ordered Sc0.5Al0.5N [R-3m]
functional: PBEsol
elastic constant C33: 510.8 GPa
elastic constant C44: 144.1 GPa
Poisson's ratio (Hill average): 0.220
longitudinal speed of sound in a polycrystal: 10.25 km/s
transverse speed of sound in a polycrystal: 6.141 km/s
elastic Debye temperature: 946.6 K

GaTiY [P4/nmm]
functional: PBEsol
elastic constant C33: 116.7 GPa
elastic constant C44: 41.11 GPa
Drude plasma energy (mean over directions): 2.631 eV
Drude plasma energy (in the basal plane): 2.820 eV
Drude plasma energy (along c): 2.206 eV
resistivity times mean free path, ρλ (mean over directions): 16.65 10⁻¹⁶ Ω m²

ordered In0.5Ga0.5N [R3m]
functional: PBEsol
elastic constant C33: 318.2 GPa
elastic constant C44: 59.16 GPa
Poisson's ratio (Hill average): 0.304
Vickers hardness (empirical estimate): 10.57 GPa
longitudinal speed of sound in a polycrystal: 6.132 km/s
transverse speed of sound in a polycrystal: 3.256 km/s

InBPSb [R3m], +1.5% equibiaxial strain in (0001)
functional: PBEsol
elastic constant C33: 173.7 GPa
elastic constant C44: 37.17 GPa
energy relative to the unstrained cell: 4.596 meV/atom
mean in-plane stress, positive in tension: 2.372 GPa
Poisson's ratio (Hill average): 0.234
longitudinal speed of sound in a polycrystal: 4.960 km/s

zinc silicon nitride (ZnSiN2) [R3m], -1.5% equibiaxial strain in (0001)
functional: PBEsol
elastic constant C33: 400.1 GPa
elastic constant C44: 75.87 GPa
energy relative to the unstrained cell: 6.749 meV/atom
mean in-plane stress, positive in tension: -6.447 GPa
Poisson's ratio (Hill average): 0.297
longitudinal speed of sound in a polycrystal: 8.171 km/s

HgCd2S3 [P3m1]
functional: PBEsol
elastic constant C33: 94.62 GPa
elastic constant C44: 14.71 GPa
Poisson's ratio (Hill average): 0.373
longitudinal speed of sound in a polycrystal: 3.818 km/s
transverse speed of sound in a polycrystal: 1.720 km/s
elastic Debye temperature: 197.3 K

BeHf3 [P63/mmc]
functional: PBEsol
elastic constant C33: 149.2 GPa
elastic constant C44: 54.41 GPa
highest zone-centre vibration of the computed cell: 349.5 cm⁻¹
energy of mixing from Be and Hf in the P63/mmc structure: 109.3 meV/atom
Poisson's ratio (Hill average): 0.326
longitudinal speed of sound in a polycrystal: 3.675 km/s

gallium mononitride (GaN)
functional: PBEsol
elastic constant C33: 383.3 GPa
elastic constant C44: 92.09 GPa
Poisson's ratio (Hill average): 0.259
Vickers hardness (empirical estimate): 16.34 GPa
longitudinal speed of sound in a polycrystal: 7.374 km/s
transverse speed of sound in a polycrystal: 4.204 km/s
experiment: C33 = 398 GPa (wurtzite), C44 = 105 GPa (wurtzite, single crystal, bulk), Poisson's ratio = 0.183 (298 K), nanoindentation hardness = 15.5 GPa (wurtzite, 300 K), longitudinal speed of sound = 7.799 km/s (single crystal, average of measured single-crystal elastic constants), transverse speed of sound = 4.444 km/s (single crystal, average of measured single-crystal elastic constants)

bromellite (beryllium monoxide)
functional: PBEsol
elastic constant C33: 475.9 GPa
elastic constant C44: 137.0 GPa
Poisson's ratio (Hill average): 0.215
longitudinal speed of sound in a polycrystal: 11.86 km/s
transverse speed of sound in a polycrystal: 7.146 km/s
elastic Debye temperature: 1237 K
experiment: C33 = 494 GPa (bromellite), C44 = 153 GPa (bromellite), Poisson's ratio = 0.26 (ceramic, 99.5% BeO), longitudinal speed of sound = 12.15 km/s (298 K), transverse speed of sound = 7.03 km/s (ceramic, Thermalox grade, sample density 2.84 g/cm3), Debye temperature = 1173 K

B3N2P [I-4m2]
functional: GFN1-xTB (tight binding)
elastic constant C33: 535.3 GPa
elastic constant C44: 264.2 GPa
Poisson's ratio (Hill average): 0.173
Vickers hardness (empirical estimate): 34.92 GPa
longitudinal speed of sound in a polycrystal: 13.43 km/s
transverse speed of sound in a polycrystal: 8.442 km/s

IrZrSi3 [I4mm]
functional: PBE
elastic constant C33: 264.0 GPa
elastic constant C44: 24.15 GPa
Poisson's ratio (Hill average): 0.395
longitudinal speed of sound in a polycrystal: 5.075 km/s
transverse speed of sound in a polycrystal: 2.112 km/s
elastic Debye temperature: 280.9 K

AlBaGeH [P3m1], uniaxially strained by -1.6% along [0001]
functional: PBEsol
elastic constant C33: 63.07 GPa
elastic constant C44: 45.98 GPa
energy relative to the unstrained cell: 0.980 meV/atom
uniaxial stress, positive in tension: -0.873 GPa
Poisson's ratio (Hill average): 0.188
longitudinal speed of sound in a polycrystal: 4.708 km/s

Ta2VMoC2 [P3m1]
functional: r2SCAN
elastic constant C33: 484.5 GPa
elastic constant C44: 105.9 GPa
Poisson's ratio (Hill average): 0.281
longitudinal speed of sound in a polycrystal: 6.171 km/s
transverse speed of sound in a polycrystal: 3.407 km/s
elastic Debye temperature: 484.0 K

w-boron nitride [P63mc]
functional: PBEsol
elastic constant C33: 1052 GPa
elastic constant C44: 332.7 GPa
Poisson's ratio (Hill average): 0.123
longitudinal speed of sound in a polycrystal: 16.09 km/s
transverse speed of sound in a polycrystal: 10.55 km/s
elastic Debye temperature: 1905 K
experiment: longitudinal speed of sound = 16000 m/s (wurtzite, orientational average, inelastic X-ray scattering), transverse speed of sound = 11450 m/s (wurtzite, orientational average, inelastic X-ray scattering), Debye temperature = 1400 K (wurtzite, 300 K); BN (cubic, F-43m): Poisson's ratio = 0.15

CdScGe [P63mc]
functional: PBEsol
elastic constant C33: 114.2 GPa
elastic constant C44: 51.32 GPa
Poisson's ratio (Hill average): 0.336
longitudinal speed of sound in a polycrystal: 4.280 km/s
transverse speed of sound in a polycrystal: 2.128 km/s
elastic Debye temperature: 265.9 K

NaAlSi [P4/nmm], at 2 GPa
functional: PBEsol
elastic constant C33: 84.08 GPa
elastic constant C44: 25.33 GPa
Poisson's ratio (Hill average): 0.308
longitudinal speed of sound in a polycrystal: 6.119 km/s
transverse speed of sound in a polycrystal: 3.222 km/s
elastic Debye temperature: 397.8 K
experiment: NaAlSi (tetragonal anti-PbFCl type, P4/nmm) at ambient pressure: Debye temperature = 385 K (calorimetric, low-temperature heat capacity)